Computed values

PET-OMAD-S (machine-learned potential) gives Zr2IrP in P21/m a formation energy of -1.13 eV atom⁻¹.
PBEsol predicts that Sc3As2 in Pnma has a formation energy of -1.22 eV atom⁻¹.
r2SCAN gives cubic ordered ZrCuAl0.25Ga0.75 in No. 215 a formation energy of -0.43 eV atom⁻¹.
r2SCAN+D3(BJ) gives orthorhombic Cu2GeSe3 in No. 36 (remark: doubtful: it includes the strain energy of another functional's geometry) a formation energy of -0.27 eV atom⁻¹. In the lab, Cu2GeSe3 (Cc) shows a formation enthalpy of -173.9 kJ/mol, or -0.3004 eV/atom (powder, 298 K, EMF with a solid Cu+ electrolyte).